{"formula": "Ti3C", "sg": "No. 65", "xc": "r²SCAN", "density ρ [g/cm3]": 4.456, "mean nearest-neighbour (NN) spacing [Å]": 2.089, "unit cell dimension a [Å]": 4.285, "unit cell dimension b [Å]": 8.933, "cell length c [Å]": 3.031, "avg. NN distance at the C site (6 neighbors) [Å]": 2.095}
{"formula": "K3TeH", "sg": "No. 221", "experiment": "a = 5.359 Å (powder X-ray diffraction)", "xc": "r²SCAN", "density ρ [g/cm3]": 2.684, "mean nearest-neighbour (NN) spacing [Å]": 2.890, "unit cell dimension a [Å]": 5.338, "avg. NN distance at the K site (2 neighbors) [Å]": 2.669}
{"formula": "Ru5Al3", "sg": "No. 187", "xc": "r²SCAN", "density ρ [g/cm3]": 8.674, "mean nearest-neighbour (NN) spacing [Å]": 2.618, "unit cell dimension a [Å]": 2.756, "cell length c [Å]": 17.06, "avg. NN distance at the Al site (12 neighbors) [Å]": 2.743}
{"formula": "TaNi5", "sg": "No. 216", "xc": "r²SCAN", "density ρ [g/cm3]": 11.38, "mean nearest-neighbour (NN) spacing [Å]": 2.429, "unit cell dimension a [Å]": 6.517, "avg. NN distance at the Ta site (16 neighbors) [Å]": 2.733}
{"formula": "ordered Mg0.5Zn0.5O", "sg": "No. 156", "case": "1/1 superlattice", "xc": "r²SCAN", "density ρ [g/cm3]": 4.271, "mean nearest-neighbour (NN) spacing [Å]": 1.972, "unit cell dimension a [Å]": 3.261, "cell length c [Å]": 5.137, "mean Zn–neighbor distance (4 nearest neighbors) [Å]": 1.983, "mean Mg–neighbor distance (4 nearest neighbors) [Å]": 1.967}
{"formula": "InI", "sg": "No. 67", "experiment": "InI (orthorhombic, Cmcm): density = 5.32 g/cm³ (298 K)", "xc": "rVV10", "density ρ [g/cm3]": 5.183, "mean nearest-neighbour (NN) spacing [Å]": 3.106, "unit cell dimension a [Å]": 6.057, "unit cell dimension b [Å]": 6.494, "cell length c [Å]": 7.875, "avg. NN distance at the In site (6 neighbors) [Å]": 3.153}
{"formula": "PbSi6C7", "sg": "No. 119", "xc": "r²SCAN", "density ρ [g/cm3]": 4.837, "mean nearest-neighbour (NN) spacing [Å]": 1.920, "unit cell dimension a [Å]": 3.159, "cell length c [Å]": 31.63, "avg. NN distance at the Pb site (4 neighbors) [Å]": 2.206}
{"formula": "Hf2PtAu", "sg": "No. 65", "xc": "r²SCAN", "density ρ [g/cm3]": 16.57, "mean nearest-neighbour (NN) spacing [Å]": 2.900, "unit cell dimension a [Å]": 6.663, "unit cell dimension b [Å]": 6.674, "cell length c [Å]": 3.377, "avg. NN distance at the Hf site (12 neighbors) [Å]": 3.045}
{"formula": "Lu2GeMoO8", "sg": "No. 82", "xc": "HSE", "density ρ [g/cm3]": 7.772, "mean nearest-neighbour (NN) spacing [Å]": 1.859, "unit cell dimension a [Å]": 5.035, "cell length c [Å]": 10.90, "avg. NN distance at the Lu site (8 neighbors) [Å]": 2.320}
{"formula": "GeSnS3Te", "sg": "No. 156", "xc": "r2SCAN+D3(BJ)", "density ρ [g/cm3]": 4.984, "mean nearest-neighbour (NN) spacing [Å]": 2.573, "unit cell dimension a [Å]": 3.618, "cell length c [Å]": 12.20, "avg. NN distance at the Ge site (6 neighbors) [Å]": 2.477}
{"formula": "RuW2N3", "sg": "No. 8", "xc": "r²SCAN", "density ρ [g/cm3]": 13.27, "mean nearest-neighbour (NN) spacing [Å]": 2.053, "unit cell dimension a [Å]": 7.225, "unit cell dimension b [Å]": 2.824, "cell length c [Å]": 6.278, "angle between the a and c axes of the conventional cell [°]": 93.83}
{"formula": "Hf4BN", "sg": "No. 65", "xc": "r²SCAN", "density ρ [g/cm3]": 12.37, "mean nearest-neighbour (NN) spacing [Å]": 2.258, "unit cell dimension a [Å]": 7.604, "unit cell dimension b [Å]": 7.685, "cell length c [Å]": 3.395, "avg. NN distance at the B site (6 neighbors) [Å]": 2.317}
{"formula": "Rh5Au", "sg": "No. 123", "xc": "r²SCAN", "density ρ [g/cm3]": 13.72, "mean nearest-neighbour (NN) spacing [Å]": 2.668, "unit cell dimension a [Å]": 2.717, "cell length c [Å]": 11.67, "avg. NN distance at the Rh site (12 neighbors) [Å]": 2.713}
{"formula": "Ru2PdPtO8", "sg": "No. 71", "xc": "r²SCAN", "density ρ [g/cm3]": 8.216, "mean nearest-neighbour (NN) spacing [Å]": 1.944, "unit cell dimension a [Å]": 6.290, "unit cell dimension b [Å]": 6.356, "cell length c [Å]": 6.385, "mean Pd–neighbor distance (6 nearest neighbors) [Å]": 2.026}
{"formula": "HgZn2S3", "sg": "No. 160", "xc": "r²SCAN", "density ρ [g/cm3]": 5.484, "mean nearest-neighbour (NN) spacing [Å]": 2.365, "unit cell dimension a [Å]": 3.908, "cell length c [Å]": 29.36, "avg. NN distance at the Hg site (4 neighbors) [Å]": 2.526}
{"formula": "MgZn6In", "sg": "No. 187", "xc": "r²SCAN", "density ρ [g/cm3]": 6.677, "mean nearest-neighbour (NN) spacing [Å]": 2.729, "unit cell dimension a [Å]": 5.911, "cell length c [Å]": 4.368, "avg. NN distance at the Zn site (12 neighbors) [Å]": 2.854}